Simulation summary

According to r²SCAN, the (11-20) surface of ScBC [P63/mmc] (8.7 Å film) has a work function Φ of 3.40 eV.
According to GGA-PBEsol, the (100) LaFeSi surface [P4/nmm] (6.1 Å slab) has a work function Φ of 2.71 eV. Experiment gives LaFeSi (P4/nmm) a work function of 3.2 eV (powder).
According to GGA-PBE, the (0001) WPb2 surface [P6_222] (10.2 Å slab) has a work function Φ of 4.14 eV.
At the GGA-PBE level, the (010) surface of ZrTiNbN3 [Imm2] (6.6 Å film) shows a work function Φ of 2.68 eV.
According to GGA-PBE, a (0001) thin film of Ru (thickness ~9 Å, Pt replacing the outermost Ru atoms) has a work function Φ of 5.41 eV.
According to GGA-PBEsol, the (110) CaGa2C2 surface [P2/m] (10.2 Å slab) has a work function Φ of 3.20 eV.
At the DFT-LDA level, the (110) ordered NiGe0.5Si0.5 surface [Pmm2] (6.8 Å slab) shows a work function Φ of 4.84 eV.
According to GGA-PBE, the (010) orthorhombic PdSi surface (6.9 Å slab) has a work function Φ of 4.60 eV.
At the GGA-PBEsol level, the (10-10) Ti2NbAl3 surface [P-3m1] (7.8 Å slab) shows a work function Φ of 4.09 eV.
According to SCAN, the (0001) surface of α-Ti [P63/mmc] (13.9 Å film) has a work function Φ of 4.55 eV. In experiments on the (0001) surface of Ti (P63/mmc), the work function is 4.45 eV (hcp, (0001) face).
According to optB88-vdW, the (100) Mo4Re surface [C2/m] (6.4 Å slab) has a work function Φ of 3.98 eV.
At the GGA-PBEsol level, the (001) HfPdSi surface [Pnma] (7.5 Å slab) shows a work function Φ of 4.00 eV.
According to DFT-LDA, the (100) CaMnSi surface [P4/nmm] (5.8 Å slab) has a work function Φ of 3.32 eV.
At the GGA-PBEsol level, the (010) surface of WMo [Cmmm] (13.5 Å film) shows a work function Φ of 4.45 eV.
According to GGA-PBEsol, the (100) ZrTaIr2Si2 surface [Pmn2_1] (3.9 Å slab) has a work function Φ of 4.18 eV.
According to GGA-PBEsol, the (001) NaCl-type YSb surface (18.4 Å slab) has a work function Φ of 4.25 eV.
According to MS2, the (001) pyrite-type SiP2 surface (8.5 Å slab) has a work function Φ of 5.07 eV.
According to GGA-PBE, P_S in a sheet of TiSnSSe3 (substituted fraction x = 1/6) has a work function Φ of 5.83 eV.
According to HSE, the (110) ThPdSn surface [F-43m] (11.9 Å slab) has a work function Φ of 3.64 eV.
At the GGA-PBE level, the (110) RuCuAl2 surface [Cmme] (4.3 Å slab) shows a work function Φ of 4.64 eV.
According to GGA-PBEsol, a (001) film of Ru2Al3 (about 14 Å thick, with Ge for the outermost Al) has a work function Φ of 4.47 eV.
According to DFT-LDA, the (110) surface of B2 CoFe [Pm-3m] (9.9 Å film) has a work function Φ of 4.90 eV.
According to DFT-LDA, the (0001) surface of BaPb3 [R-3m] (5.7 Å film) has a work function Φ of 2.94 eV.
At the vdW-DF-cx level, a 2D sheet of HfTe2 [P-3m1] (3 layers thick) shows a work function Φ of 4.89 eV.
At the GGA-PBEsol level, the (11-20) V2CSi surface [R-3m] (5.7 Å slab) shows a work function Φ of 3.93 eV.
According to vdW-DF, a 2D sheet of 1T-CrTe2 (2 layers thick) has a work function Φ of 5.20 eV.
At the GGA-PBEsol level, the (111) surface of L12 TiZn3 [Pm-3m] (4.5 Å film) shows a work function Φ of 4.46 eV.
At the GGA-PBEsol level, the (100) Y2Sc2InN5 surface [C2/m] (9.5 Å slab) shows a work function Φ of 3.44 eV.
According to DFT-LDA, the (110) L21 TiRu2Al surface (8.5 Å slab) has a work function Φ of 4.89 eV.
At the TPSS level, P_Te (site 3 of 3) in a sheet of ordered Sb2Se1.5Te1.5 (substituted fraction x = 1/6) (remark: doubtful) shows a work function Φ of 5.20 eV.
At the GGA-PBE level, a 2D sheet of Hf2ReS3Se3 (remark: doubtful) shows a work function Φ of 5.61 eV.
According to GGA-PBEsol, the (10-10) surface of HfSiC2 [P63mc] (14.6 Å film) has a work function Φ of 4.36 eV.